Bi₂ZnTe₂S₂ (R3̄m, no. 166), neutral Zn vacancy (V(Zn)) by r2SCAN+rVV10 → ΔM_tot per vacancy 0.00 Bohr magnetons
LiScU₂O₄Cl₈ (P1̄, no. 2) by r2SCAN+rVV10 → enthalpy of formation -2.5 eV atom⁻¹
defect chalcopyrite zinc indium telluride by PBEsol → ρ_calc 5.84 g/cm3, signed distance to the hull of all other phases (positive above) -17 meV/atom; vs expt.: density = 5.83 g/cm³ (defect chalcopyrite)
TaIBr₃ (C2/m, no. 12) by HSE06+D3 → computed min. direct gap 1.83 eV, computed E_g (with SOC) 1.73 eV, ρ_calc 6.17 g/cm3, signed distance to the hull of all other phases (positive above) 4 meV/atom
Hf₅C₃N₂ (R3̄m, no. 166) by r²SCAN → atomic volume 12 A^3/atom
Dy₂Ru₂Sn (C2/c, no. 15) by r²SCAN → modulus of elasticity in shear 41 GPa, E 108 GPa
NaCu₃Sn₂O₆ (C2/m, no. 12) by HSE06 → computed min. direct gap 1.82 eV, computed E_g (with SOC) 1.81 eV, ρ_calc 5.71 g/cm3, signed distance to the hull of all other phases (positive above) -13 meV/atom; vs expt.: NaCu3Sn2O6 (C2/c): band gap = 2.2 eV (powder, diffuse reflectance at room temperature)
reedmergnerite (NaSi₃BO₈), (001) face by band alignment in G0W0 (on r2SCAN's bands) → ionisation energy of the most stable surface (G₀W₀) 10.61 eV, G0W0 electron affinity 1.53 eV
BaSrAlTaO₆ (F4̄3m, no. 216) by HSE06 → B (HSE06) 182 GPa, HSE06 shear modulus G 111 GPa, modulus of elasticity (HSE06) 277 GPa
ordered Ba₀.₅Sr₀.₅PtO₃ (P2₁/m, no. 11) by r²SCAN → net magnetic moment μ 0.0 μ_B/atom
(511) RhPdAuIn₂ surface (Cmmm, no. 65) by r²SCAN → surface energy σ 0.9 J/m^2
CsScO₂ (I4̄2d, no. 122) by r²SCAN → atomic volume 21 A^3/atom
GeMoO5 (P2/c), (010) surface by r2SCAN+U+rVV10 → surface energy σ 0.3 J/m^2
Rh₂ZnAl (Fm3̄m, no. 225) by r²SCAN → ρ_calc 9.37 g/cm3, signed distance to the hull of all other phases (positive above) 7 meV/atom, E_coh per atom 4.84 eV atom⁻¹, density of states at the Fermi level 0.26 per eV per atom
iron diboride (Pnma, no. 62) by r²SCAN → enthalpy of formation -0.1 eV atom⁻¹
Ca₇GeNb₈F₄₈ (R3m, no. 160) by r²SCAN → enthalpy of formation -3.5 eV atom⁻¹